According to PBEsol, ordered Mg0.5Cd0.5S in P-4m2 (biaxial ε∥ = +2%, (001) plane) has an E_strain of 2.524 meV per atom and an average in-plane normal stress (+ tensile, − compressive) of 0.880 GPa.
According to GW (G0W0@PBEsol), BN in F-43m (biaxial ε∥ = +1%, (111) plane) has a theoretical E_gap of 5.98 eV. In the lab, unstrained BN (zincblende, F-43m) shows a band gap of 6.4 eV (300 K, indirect).
According to PBEsol, AlScYN3 in P3m1 (remark: doubtful: the gap is so narrow that the bands may be inverted) has a harmonic average of the effective mass of holes over crystal directions of 0.426 m_e.
At the PBEsol level, Nb in Im-3m shows an a-axis length of 3.268 angstrom, a crystallographic density Dx of 8.839 g/cm^3, an avg. NN distance rNN of 2.830 angstrom and an avg. distance from Nb to its 8 NNs of 2.830 angstrom. When Nb (Im-3m) is measured, a = 3.299 Å (298 K) and the density is 8.57 g/cm³ (at STP).
According to PBEsol, γ''-NbNi3 in I4/mmm has an electronic DOS in a window of about ±0.2 eV centered on the Fermi energy of 0.412 states/eV per atom, a ⟨vF⟩ of 4.076 10⁵ m/s, a G_VRH of 100.0 GPa, an E_Hill of 262.6 GPa, an elastic stiffness coefficient c11 of 323.0 GPa and an elastic stiffness coefficient c12 of 201.4 GPa.
According to LDA+U, wurtzite CdS has a volume of 24.1 A^3/atom. Measurements on it find a volume of 25.12 Å³/atom (diffraction).
According to PBE, hcp Ti has a Debye temperature from elastic constants of 404.7 K. In the lab, it shows a Debye temperature of 420 K (low-temperature value).
According to r2SCAN, YSe in Fm-3m (at the lattice parameters of YS) has an electron-phonon coupling constant λ of 0.609 and a mean free path le of conduction electrons at 300 K of 5.378 nm.
At the PBEsol level, Al2GaP2As in P3m1 (biaxial ε∥ = +2%, (0001) plane) shows a me* of 0.13 m_e.
According to SevenNet-0 (machine-learned potential), IrO2 in P42/mnm (-1.2% biaxial strain in the (001) plane) has an E_strain of 2.213 meV per atom and an average in-plane normal stress (+ tensile, − compressive) of -2.703 GPa.
According to LDA, body-centered cubic K (uniaxially strained by +2% along [110], zero transverse strain) has an electronic DOS in a window of about ±0.2 eV centered on the Fermi energy of 0.664 states/eV per atom, a ⟨vF⟩ of 8.710 10⁵ m/s, an intraband plasma frequency ωp (isotropic average) of 4.680 eV, a (ρλ)_avg over directions of 19.39 10⁻¹⁶ Ω m², an E_strain of 0.806 meV per atom and a tension-positive uniaxial stress of 0.224 GPa. Measurements on unstrained K (Im-3m) find a plasma energy of 3.9 eV.
According to PET-OMAD-S (machine-learned potential), NaCl-type LiBr has a longitudinal sound velocity vl (polycrystalline) of 3.894 km/s, an isotropic aggregate VS of 2.287 km/s and a Debye temperature from elastic constants of 279.0 K. When it is measured, the longitudinal speed of sound is 3.62 km/s (298 K), the transverse speed of sound is 2.07 km/s (at 298 K) and the Debye temperature is 249 K (NaCl structure, 298 K, from elastic constants, from room-temperature elastic constants).
At the PET-OMat-S (machine-learned potential) level, hexagonal close-packed La (remark: without LO-TO splitting) shows a maximum zone-center phonon frequency (no LO-TO splitting) of 40 cm⁻¹.
At the PBE level, V3S2 in R32 shows an electronic DOS in a window of about ±0.2 eV centered on the Fermi energy of 1.156 states/eV per atom.
At the r2SCAN level, FeAg3 in Pm-3m (remark: not the ground state) shows an electronic DOS in a window of about ±0.4 eV centered on the Fermi energy of 0.950 states/eV per atom, a DOS spin polarization near EF of -71.87 % and a largest atomic spin magnetic moment of 3.088 μ_B.
At the optB88-vdW level, vacancy-ordered double perovskite HfCs2I6 shows a Poisson's ratio (Voigt–Reuss–Hill average) of 0.277, a longitudinal sound velocity vl (polycrystalline) of 2.136 km/s, an isotropic aggregate VS of 1.186 km/s and a Debye temperature from elastic constants of 111.1 K.
At the PBEsol level, ZrTi2C3 in I4/mmm shows a phonon-induced electrical resistivity parallel to the basal plane at 300 K of 22.65 μΩ-cm, a phonon-induced electrical resistivity in the c direction at 300 K of 19.63 μΩ-cm, an electron-phonon coupling constant λ of 0.196 and a mean free path le of conduction electrons at 300 K of 17.92 nm.
At the LDA level, Al3PAs2 in P3m1 (biaxial ε∥ = +1%, (10-10) plane) shows a me* of 0.33 m_e.
According to PBEsol, fluorite-type SrBr2 has a Poisson's ratio (Voigt–Reuss–Hill average) of 0.340, a longitudinal sound velocity vl (polycrystalline) of 3.338 km/s, an isotropic aggregate VS of 1.643 km/s and a Debye temperature from elastic constants of 172.0 K.
At the PBE+D3(BJ) level, ordered Cd0.5Zn0.5S in P-4m2 (biaxial ε∥ = -2.4%, (001) plane) shows an E_strain of 5.307 meV per atom and an average in-plane normal stress (+ tensile, − compressive) of -1.617 GPa.
According to GW (G0W0@PBE), delafossite AlCuO2 in R-3m (at a pressure of 8 GPa) has a theoretical E_gap of 3.18 eV.
According to GLLB-SC, wurtzite ZnO in P63mc (uniaxial [0001] strain of +2%) has a theoretical E_gap of 2.26 eV. When unstrained ZnO (P63mc) is measured, the band gap is 3.4 eV (0 K).
According to PBEsol, ordered Sc0.5In0.5N in R3m has a me* of 0.20 m_e.
According to r2SCAN, Cu2NbTi in P-6m2 has a volume of 14.7 A^3/atom.